At the r2SCAN meta-GGA level, Ga3AsSbP in Cm, #8 shows a volume of 23.7 Å³/atom.
According to SevenNet-l3i5 (machine-learned potential), Cd2ZnMg4O7 in Cm, #8 has a volume of 11.0 Å³/atom.
According to DFT (PBEsol), AlGa2In2As5 in Cm, #8 has a volume of 24.9 Å³/atom.
At the Stillinger-Weber (force field) level, ZnCd2Te3 in Pm, #6 shows a volume of 32.0 Å³/atom.
According to DFT (PBEsol), barium metatantalate in Pbam, #55 has a volume of 13.8 Å³/atom.
According to DFT (PBE), GaInO3 in R3c, #161 has a volume of 11.5 Å³/atom. When GaInO3 (P63/mmc) is measured, the volume is 11.42 Å³/atom (diffraction).
At the r2SCAN meta-GGA level, AlIn3N4 in P63mc shows a volume of 14.1 Å³/atom.
According to PET-OMat-S (machine-learned potential), Ti2NbAl8 in Cm has a volume of 16.1 Å³/atom.
According to DFT (PBEsol), WTiGe2Si2 in C2, #5 has a volume of 14.4 Å³/atom.
At the DFT (PBE) level, lutetium tantalate in P2/c, #13 shows a volume of 12.4 Å³/atom. Experiment gives it a volume of 11.92 Å³/atom (diffraction).
At the DFT (PBEsol) level, wurtzite cadmium oxide shows a volume of 16.3 Å³/atom. In the lab, CdO (Fm-3m) shows a volume of 12.95 Å³/atom (diffraction).
According to DFT (PBE), Na2GeO3 in Cmc21 has a volume of 14.4 Å³/atom. Experimentally, it has a volume of 13.83 Å³/atom (diffraction).
According to MACE-MPA-0 (machine-learned potential), hafnium diselenide in P21/c, #14 has a volume of 23.0 Å³/atom.
At the DFT (PBE) level, Bi5SbNi6 in R32, #155 shows a volume of 19.7 Å³/atom.
According to DFT (PBEsol), NiCo2Si6 in Immm, #71 has a volume of 12.6 Å³/atom.
At the r2SCAN meta-GGA level, CuLaSrBO5 in P4bm, #100 shows a volume of 12.5 Å³/atom.
According to MACE-MPA-0 (machine-learned potential), rock-salt barium oxide in Fm-3m, #225 has a volume of 21.8 Å³/atom.
According to SevenNet-l3i5 (machine-learned potential), Sc2Ba3O6 in I4/mmm, #139 has a volume of 17.3 Å³/atom.
According to DFT-LDA, aluminum in I4/mmm, #139 has a volume of 15.8 Å³/atom. In the lab, Al (Fm-3m) shows a volume of 16.60 Å³/atom (diffraction).
At the r2SCAN meta-GGA level, rhombohedral GaLaO3 in R-3c shows a volume of 11.8 Å³/atom. Experimentally, GaLaO3 (R-3c) has a volume of 11.91 Å³/atom (diffraction).
According to PBE+U, thortveitite (scandium disilicate) has a volume of 11.8 Å³/atom. Measurements on Sc2Si2O7 (C2/m) find a volume of 11.47 Å³/atom (diffraction).
At the DFT (PBEsol) level, fcc calcium shows a volume of 40.6 Å³/atom. In the lab, it shows a volume of 43.63 Å³/atom (299 K, diffraction).
According to rev-vdW-DF2, CuSnO2 in P4mm has a volume of 16.0 Å³/atom.
At the PBE+D3(BJ) level, tungsten disulfide in Pmn21, #31 shows a volume of 17.8 Å³/atom. As measured, WS2 (R3m) has a volume of 17.74 Å³/atom (diffraction).